Calculated properties

Compound	Space group	Case	lab value	Theory	Remark	Result
hexagonal TaNbC$_2$ (tantalum niobium carbide)	P$\bar{6}$m2, no. 187	-	-	LAK	-	atomic volume 11.5 Å³ per atom
platinum diselenide	-	freestanding sheet, -1.2% in-plane uniaxial strain perpendicular to the shortest lattice vector	-	PBE	-	ionisation energy 5.63 eV
trigonal Cd$_3$S$_2$Se	P$\bar{3}$m1, no. 164	-	-	PBEsol	-	density of states at the Fermi energy 0.107 states/eV per atom
orthorhombic In$_4$PAs$_3$	Cmmm, no. 65	-	-	SevenNet-l3i5 (machine-learned potential)	-	lowest zone-center optical phonon frequency (negative if imaginary) -54.08 cm^-1
BiF3	Pm-3m	-	BiF3 (Fm-3m): volume = 12.09 Å³/atom (295 K, diffraction)	PBE	-	atomic volume 23.8 Å³ per atom
orthorhombic Fe$_4$STe$_3$	Pmm2, no. 25	+1% isotropic strain within the (100) plane	-	optB88-vdW	doubtful	electronic density of states near the Fermi level (within about 0.2 eV) 0.748 states/eV per atom; degree of spin polarisation around E$_F$ -12.97 %; largest local spin magnetic moment μ$_{spin}$ 1.990 Bohr magnetons
cubic hafnium disulfide	Pa$\bar{3}$, no. 205	-	HfS2 (P-3m1): bulk modulus = 31.9 GPa	SevenNet-l3i5+D3(BJ) (machine-learned potential)	-	bulk elastic modulus 106 GPa
trigonal La$_2$YTi$_3$O$_9$ (lanthanum yttrium titanium oxide)	P$\bar{3}$m1, no. 164	at 4 GPa	-	PBE	-	atomic volume 11.9 Å³ per atom
ScVAs2	R-3m	-	-	PET-OMat-S (machine-learned potential)	-	atomic volume 18.2 Å³ per atom
Cu2RhPt	P3m1	-	-	MACE-MPA-0 (machine-learned potential)	-	elastic stiffness coefficient c$_{44}$ 46.02 GPa; Poisson's ratio from the Hill-averaged bulk and shear moduli 0.339; aggregate compressional wave velocity V$_P$ 4.537 km/s; transverse acoustic velocity v$_T$ in polycrystalline form 2.242 km/s; θ$_D$ from the mean sound velocity 312.9 K
orthorhombic ordered PbS₀.₂₅Se₀.₂₅Te₀.₅	Pmm2	-	-	PBE	-	unit cell dimension a 4.463 angstrom; b lattice parameter 6.382 angstrom; unit cell dimension c 8.980 angstrom; density ρ 7.760 g/cc; mean distance to the closest neighbouring atom 3.086 angstrom
rhombohedral LiHTa$_2$O$_6$	R3, no. 146	-	-	PBEsol	-	theoretical smallest direct gap 3.624 eV
Sb$_3$InSe$_2$Te$_4$	-	freestanding sheet, in-plane uniaxial ε = +1.5%, ⊥ shortest lattice translation, other dimensions kept constant	-	LDA	-	theoretical smallest direct gap 0.720 eV
trigonal TlAlPAs	P3m1, no. 156	-	-	PBEsol	-	density ρ 5.652 g/cc; mean distance to the closest neighbouring atom 2.491 angstrom; unit cell dimension a 4.099 angstrom; unit cell dimension c 6.810 angstrom; average nearest-neighbor distance at the 4-coordinate Tl site 2.605 angstrom
Sc3YIn2Ga3N9	P31m	on the lattice of Sc3YIn2Al3N9	-	PBEsol	-	mean distance to the closest neighbouring atom 2.156 angstrom; average nearest-neighbor distance at the 6-coordinate Ga site 2.150 angstrom
orthorhombic CaCuOS	Pmmm, no. 47	-	-	PBEsol	-	formation enthalpy -1.24 eV/atom